{"compound": "orthorhombic tridymite (SiO2)", "space_group": "C2221", "system": "+2.4% uniaxial strain along [100]", "method": "PBE+D2", "calculated smallest direct gap [eV]": 5.459, "measured": "unstrained SiO2 (P42/mnm): optical gap 8.75 eV (single crystal, 290 K, optical absorption threshold)"}
{"compound": "NiCu3Al4", "space_group": "#123", "system": "-1.5% biaxial strain in the (110) plane", "method": "PBEsol", "lattice constant a [Å]": 2.933, "unit-cell parameter c [Å]": 11.49, "ρ [g/cm^3]": 6.000, "average distance from each atom to its closest neighbor [Å]": 2.486, "minimum first-shell distance around Al [Å]": 2.454, "longest Al–X distance (X = first-shell neighbor) [Å]": 2.933}
{"compound": "Nb2CSi", "space_group": "#59", "system": "at 3 GPa", "method": "PBEsol", "near-Fermi-level density of states (DOS, window half-width ≈ 0.2 eV) [states/eV per atom]": 0.603}
{"compound": "GaAl4P5", "space_group": "#44", "system": "at 1.5 GPa", "method": "GFN1-xTB (tight binding)", "atomic volume [Å³ per atom]": 21}
{"compound": "Mn3NiZn4", "space_group": "#65", "method": "LDA", "magnetic moment per atom [μ_B/atom]": 1.0}
{"compound": "IrPtO4", "space_group": "#164", "method": "PBE+D3(BJ)", "remark": "without LO-TO splitting", "top zone-centre optical mode [cm^-1]": 571}
{"compound": "SbVN2Cl2", "system": "sheet, +1.6% biaxial strain in its plane", "method": "CHGNet 0.3.0 (machine-learned potential)", "strain energy per atom [meV per atom]": 3.012, "mean in-plane stress (σ_xx + σ_yy)/2 (negative in compression) [N/m]": 1.631}
{"compound": "InGa2Sb3", "space_group": "#186", "method": "PBE", "atomic volume [Å³ per atom]": 32}
{"compound": "B1 potassium fluoride", "method": "PBE0@PBE", "calculated smallest direct gap [eV]": 9.180, "measured": "band gap 10.7 eV (rocksalt)"}
{"compound": "Ga4As3Bi", "space_group": "#25", "system": "at 6 GPa", "method": "LDA", "near-Fermi-level density of states (DOS, window half-width ≈ 0.2 eV) [states/eV per atom]": 0.013}
{"compound": "Au3NiCu4Sn4", "space_group": "#38", "method": "PBEsol", "atomic volume [Å³ per atom]": 17}
{"compound": "InGaN2", "space_group": "#8", "system": "-0.8% uniaxial strain along [100]", "method": "PBE", "direction-averaged hole mass m_h (harmonic mean) [m_0]": 0.142, "strain energy per atom [meV per atom]": 0.563, "applied uniaxial stress (σ > 0 for tension) [GPa]": -1.542}